DFT results

3R-TaSe2 [R3m] by r2SCAN+rVV10 => bulk over shear modulus 1.59, longitudinal sound speed 3.22 km/s, transverse sound speed 1.88 km/s, mean sound speed 2.09 km/s, Debye temperature 221 K, minimum lattice thermal conductivity 0.49 W/(m K) [experiment: TaSe2 (1T, commensurate CDW (star-of-David), triclinic AC stacking, P-1): Debye temperature = 206 K (single crystal, calorimetric, specific heat)]
hexagonal BiB₃F₁₂ [P6₃/m] by DFT-r2SCAN => bulk over shear modulus 1.99, longitudinal sound speed 3.41 km/s, transverse sound speed 1.87 km/s, mean sound speed 2.09 km/s, Debye temperature 268 K, minimum lattice thermal conductivity 0.74 W/(m K)
chekhovichite (Bi₂Te₄O₁₁) by DFT-r2SCAN => bulk over shear modulus 1.57, longitudinal sound speed 3.29 km/s, transverse sound speed 1.93 km/s, mean sound speed 2.14 km/s, Debye temperature 255 K, minimum lattice thermal conductivity 0.64 W/(m K)
clinopyroxene CoSrGe₂O₆ by r2SCAN+U => bulk over shear modulus 2.13, longitudinal sound speed 5.90 km/s, transverse sound speed 3.17 km/s, mean sound speed 3.54 km/s, Debye temperature 453 K, minimum lattice thermal conductivity 1.3 W/(m K)
monoclinic Rh₈YP₂ [C2/m] by DFT-r2SCAN (remark: metallic, and in good metals electrons carry most of the heat) => bulk over shear modulus 2.49, longitudinal sound speed 5.81 km/s, transverse sound speed 2.97 km/s, mean sound speed 3.33 km/s, Debye temperature 404 K, minimum lattice thermal conductivity 1.1 W/(m K)
CsBi2CuS4 [Cmc21] by r2SCAN+rVV10 => bulk over shear modulus 1.56, longitudinal sound speed 3.09 km/s, transverse sound speed 1.82 km/s, mean sound speed 2.01 km/s, Debye temperature 203 K, minimum lattice thermal conductivity 0.43 W/(m K)
NiV2Se4S2 [C2/m] by r2SCAN+rVV10 (remark: metallic, and in good metals electrons carry most of the heat) => bulk over shear modulus 1.98, longitudinal sound speed 3.75 km/s, transverse sound speed 2.06 km/s, mean sound speed 2.30 km/s, Debye temperature 258 K, minimum lattice thermal conductivity 0.62 W/(m K)
Y2Ag2TeSe3 [Cm] by r2SCAN+rVV10 => bulk over shear modulus 2.12, longitudinal sound speed 3.89 km/s, transverse sound speed 2.09 km/s, mean sound speed 2.33 km/s, Debye temperature 236 K, minimum lattice thermal conductivity 0.52 W/(m K)
tetragonal TlK₃Br₄ [I4/mmm] by r2SCAN+rVV10 => bulk over shear modulus 2.21, longitudinal sound speed 2.82 km/s, transverse sound speed 1.50 km/s, mean sound speed 1.67 km/s, Debye temperature 152 K, minimum lattice thermal conductivity 0.30 W/(m K)
monoclinic MgSnAs₂O₈ [C2/m] by DFT-r2SCAN => bulk over shear modulus 1.48, longitudinal sound speed 5.60 km/s, transverse sound speed 3.34 km/s, mean sound speed 3.70 km/s, Debye temperature 477 K, minimum lattice thermal conductivity 1.3 W/(m K)
tetragonal Ti₂Cu₂La₂Ba₂O₁₁ [P4/mmm] by DFT-r2SCAN => bulk over shear modulus 1.78, longitudinal sound speed 6.30 km/s, transverse sound speed 3.57 km/s, mean sound speed 3.97 km/s, Debye temperature 504 K, minimum lattice thermal conductivity 1.4 W/(m K)
Sc3Hf2Co2 [C2/m] by DFT-r2SCAN (remark: metallic, and in good metals electrons carry most of the heat) => bulk over shear modulus 2.11, longitudinal sound speed 4.34 km/s, transverse sound speed 2.34 km/s, mean sound speed 2.61 km/s, Debye temperature 290 K, minimum lattice thermal conductivity 0.70 W/(m K)